Calculated properties

AuIn2Sn2 in Aea2, No. 41 was studied in PW91 (remark: doubtful), where its density of states within about 0.2 eV of the Fermi level equals 0.424 states/eV per atom.
Within PBE, ordered Si0.5Ge0.375Sn0.125 in P3m1, No. 156 is found to have a density of states within about 0.2 eV of the Fermi level of 0.063 states/eV per atom.
D022 NbGa3 (at 10 GPa) was studied in PBEsol, where its density of states within about 0.2 eV of the Fermi level equals 0.147 states/eV per atom.
Within PBE+D2, MoP (molybdenum phosphide) in P-6m2, No. 187 (-1.5% biaxial strain in the (0001) plane, other dimensions held) is found to have a density of states within about 0.2 eV of the Fermi level of 0.368 states/eV per atom, a mean Fermi velocity of 6.512 10⁵ m/s, an energy relative to the unstrained cell of 9.914 meV/atom and a mean in-plane stress, positive in tension of -7.679 GPa.
HgBa2CuO4 in P4/mmm, No. 123 was studied in PBE, where its density of states within about 0.2 eV of the Fermi level equals 0.089 states/eV per atom.
Within revPBE, RuCoGaAl in P4mm is found to have a density of states within about 0.2 eV of the Fermi level of 0.596 states/eV per atom and a mean Fermi velocity of 3.579 10⁵ m/s.
Within PBE, Cd2LiGe in F-43m, No. 216 (at 3 GPa) is found to have a density of states within about 0.2 eV of the Fermi level of 0.410 states/eV per atom and a mean Fermi velocity of 9.125 10⁵ m/s.
Within PBEsol, FeNiB2 in Pmn2_1, No. 31 (remark: doubtful) is found to have a density of states within about 0.2 eV of the Fermi level of 0.286 states/eV per atom.
Within WC, PdSb in Fm-3m is found to have a density of states within about 0.2 eV of the Fermi level of 0.541 states/eV per atom and a mean Fermi velocity of 10.47 10⁵ m/s.
WMoSe6 in P4/mmm (at 4 GPa) was studied in PBE (remark: doubtful), where its density of states within about 0.2 eV of the Fermi level equals 0.650 states/eV per atom.
MgZn2PSb in P4mm, No. 99 was studied in PBE, where its density of states within about 0.2 eV of the Fermi level equals 0.290 states/eV per atom.
When Co (P63/mmc) is measured, the ordered moment is 1.71 μB (powder, for Co). Within r²SCAN+rVV10, hcp cobalt is found to have a density of states within about 0.2 eV of the Fermi level of 0.767 states/eV per atom, a mean Fermi velocity of 4.051 10⁵ m/s, a spin polarisation near the Fermi level of -68.25 % and a largest spin moment on one atom of 1.781 μB.
GaZn2 in I4/mmm, No. 139 was studied in PBEsol (remark: doubtful: the k-mesh, or the interpolation on it, may be too coarse), where its density of states within about 0.2 eV of the Fermi level equals 0.262 states/eV per atom.
Within r²SCAN, BeSiN2 (beryllium silicon nitride) in P-6m2, No. 187 is found to have a density of states within about 0.2 eV of the Fermi level of 0.072 states/eV per atom.
SrInBi in P6_3/mmc, No. 194 (on the lattice of SrAgBi) was studied in PBE, where its density of states within about 0.2 eV of the Fermi level equals 0.582 states/eV per atom.
ZnAl2GeO6 in P-6m2, No. 187 (at 1.5 GPa) was studied in r²SCAN+D3(BJ), where its density of states within about 0.2 eV of the Fermi level equals 0.072 states/eV per atom.
Experiment gives unstrained CsMn2P2 (I4/mmm) an ordered moment of 2.94 μB (for Mn, 3.5 K, neutron powder diffraction). Within PBEsol, CsMn2P2 in I4/mmm, No. 139 (-2.25% biaxial strain in the (110) plane) is found to have a density of states within about 0.2 eV of the Fermi level of 0.664 states/eV per atom, a spin polarisation near the Fermi level of -67.48 % and a largest spin moment on one atom of 1.797 μB.
Ag2In2Bi in P3m1, No. 156 was studied in PBE, where its density of states within about 0.2 eV of the Fermi level equals 0.405 states/eV per atom.
HoAuSn in F-43m (+3% biaxial strain in the (001) plane, other dimensions held) was studied in PBEsol, where its density of states within about 0.2 eV of the Fermi level equals 1.959 states/eV per atom, its mean Fermi velocity equals 0.998 10⁵ m/s, its spin polarisation near the Fermi level equals -84.73 %, its largest spin moment on one atom equals 3.550 μB, its energy relative to the unstrained cell equals 20.37 meV/atom and its mean in-plane stress, positive in tension equals 4.562 GPa.
Zr2Ti2CN3 in R-3m, No. 166 (+1.5% biaxial strain in the (0001) plane, other dimensions held) was studied in WC, where its density of states within about 0.2 eV of the Fermi level equals 0.357 states/eV per atom.
CsCl-type ruthenium aluminide (+1.2% biaxial strain in the (001) plane) was studied in PBEsol, where its density of states within about 0.2 eV of the Fermi level equals 0.783 states/eV per atom, its mean Fermi velocity equals 5.610 10⁵ m/s, its energy relative to the unstrained cell equals 3.999 meV/atom and its mean in-plane stress, positive in tension equals 4.072 GPa.
Within PBE, ordered Nb0.5Ta0.5Mo in Fm-3m, No. 225 is found to have a density of states within about 0.2 eV of the Fermi level of 0.586 states/eV per atom and a mean Fermi velocity of 8.068 10⁵ m/s.
LaYCo4P4 in C2/m, No. 12 (spins ferromagnetic) was studied in WC, where its density of states within about 0.2 eV of the Fermi level equals 0.472 states/eV per atom, its spin polarisation near the Fermi level equals -3.48 % and its largest spin moment on one atom equals 0.757 μB.
Experiment gives Ti (P6/mmm) a shear modulus of 60 GPa (polycrystal, resonant ultrasound), a Young's modulus of 152 GPa (polycrystal, resonant ultrasound), a C11 of 178.9 GPa (300 K, measured polycrystal stiffness) and a C12 of 90.2 GPa (300 K, measured polycrystal stiffness). Ti in P6/mmm was studied in LDA, where its density of states within about 0.2 eV of the Fermi level equals 0.976 states/eV per atom, its mean Fermi velocity equals 2.453 10⁵ m/s, its shear modulus (Hill average) equals 60.48 GPa, its Young's modulus (Hill average) equals 156.6 GPa, its elastic constant C11 equals 207.6 GPa and its elastic constant C12 equals 99.17 GPa.
Measurements on BiFeO3 (R3c) find an ordered moment of 3.9 μB (for Fe, give or take 0.2, including the spin that spreads onto neighbouring oxygen, at 5 K, by inelastic neutron scattering, on a single crystal). Within PBEsol, tetragonal BFO (remark: not the ground state) is found to have a density of states within about 0.2 eV of the Fermi level of 0.309 states/eV per atom, a spin polarisation near the Fermi level of -31.31 % and a largest spin moment on one atom of 3.752 μB.
Within PBEsol, ordered Ni2Ge0.5Si0.5 in C2/m, No. 12 (at 6 GPa) is found to have a density of states within about 0.2 eV of the Fermi level of 0.368 states/eV per atom.
Within LDA, AgCu in P3m1, No. 156 (-1.5% biaxial strain in the (11-20) plane) is found to have a density of states within about 0.2 eV of the Fermi level of 0.270 states/eV per atom, a mean Fermi velocity of 11.48 10⁵ m/s and a mean in-plane stress, positive in tension of -2.407 GPa.
Within PBEsol, AgCu2Sn in R3m, No. 160 (at 2 GPa) is found to have a density of states within about 0.2 eV of the Fermi level of 0.217 states/eV per atom.
WC-type niobium mononitride was studied in LDA, where its density of states within about 0.2 eV of the Fermi level equals 0.124 states/eV per atom.
Mn3Ni2AgP3 in Amm2, No. 38 (+0.8% biaxial strain in the (001) plane) was studied in LDA, where its density of states within about 0.2 eV of the Fermi level equals 0.648 states/eV per atom, its spin polarisation near the Fermi level equals -38.39 % and its largest spin moment on one atom equals 2.164 μB.
Zr2N in P4_2/mnm, No. 136 (+3.6% uniaxial strain along [001]) was studied in AM05, where its density of states within about 0.2 eV of the Fermi level equals 0.533 states/eV per atom.
Within revPBE, an isolated sheet of ZrSnSe4 is found to have a density of states within about 0.2 eV of the Fermi level of 0.191 states/eV per atom.